Simulation summary

* TiTa₂Si₆ in C222: LDA density of electronic states g(E) within roughly 0.2 eV on either side of the Fermi level 0.229 states/eV per atom
* Au₆In₄SnBi in C2/m: PBE density of electronic states g(E) within roughly 0.4 eV on either side of the Fermi level 0.394 states/eV per atom
* Mn₂Te₃O₉ in P6₃/m: PBE+U enthalpy of formation -1.60 eV atom⁻¹
* In₃GaAl₂N₆ in P3m1: optB88-vdW average electron effective mass 0.10 mₑ
* SeO2 in P43212: PBEsol density ρ 4.383 g/cm3, a-axis length 4.909 Å, unit-cell edge length c 6.976 Å, mean Se-site bond distance (CN = 4) 1.913 Å; vs measured: SeO2 (downeyite, P42/mbc): density 4.161 g/cm³ (X-ray)
* InAlO₃ in C2/m: PBEsol average volume per atom 11.8 A^3/atom
* ordered Hf₀.₅Zr₀.₅Cl₄ in P2: HSE06@PBE theoretical lowest direct bandgap 5.221 eV
* ordered In₀.₅Al₀.₅P₀.₅As₀.₅ in R3m: PBEsol a-axis length 4.090 Å, unit-cell edge length c 19.97 Å, density ρ 4.266 g/cm3, mean nearest-neighbor separation 2.431 Å
* AgO₄I in I4̄2m, +2.4% biaxial strain in the (001) plane, other dimensions held: PBE+D3(BJ) energy difference ΔE with respect to the unstrained lattice 4.761 meV per atom, average in-plane stress (σxx + σyy)/2 (tensile > 0) 2.024 GPa
* InNbO4 in P2/c: CHGNet 0.3.0 (machine-learned potential) average volume per atom 12.7 A^3/atom; vs measured: volume 11.96 Å³/atom (diffraction)
* Ag in C2/m, +1.2% biaxial strain in the (001) plane: MS2 density of electronic states g(E) within roughly 0.2 eV on either side of the Fermi level 0.273 states/eV per atom, average vF 13.95 10⁵ m/s
* ordered Mg₀.₅Zn₀.₅O in P4̄m2: MACE-MPA-0+D3(BJ) (machine-learned potential) enthalpy of formation -2.20 eV atom⁻¹